{"compound": "tetragonal NbO9Sr3Zr2", "space_group": "P4/mmm, no. 123", "method": "SevenNet-l3i5 (machine-learned potential)", "enthalpy of formation [eV atom⁻¹]": -3.0}
{"compound": "HfZr2TiN4", "space_group": "Pmm2", "system": "+2% biaxial strain in the (001) plane, other dimensions held", "method": "DFT (r2SCAN)", "mean distance to the closest neighbouring atom [Å]": 2.240, "minimum first-shell distance around N [Å]": 2.213, "longest N bond length in the first coordination shell [Å]": 2.318}
{"compound": "cubic Br6K2Se", "space_group": "Fm-3m, no. 225", "system": "under biaxial strain of -0.5% in the (001) plane", "method": "PET-OMAD-S (machine-learned potential)", "V/N [A^3/atom]": 31, "measured": "unstrained Br6K2Se (Fm-3m): volume 30.91 Å³/atom (diffraction)"}
{"compound": "Cu3Ga3SSe2Te3", "system": "2D slab", "method": "DFT (PBE)", "remark": "doubtful", "workfunction [eV]": 4.9}